How well do first-principles methods describe Tb2RuGe2 (C2/m)?

Volume: calculated: r2SCAN 20.72 Å³/atom; PBE 21.03 Å³/atom | measured: 20.61 Å³/atom (diffraction)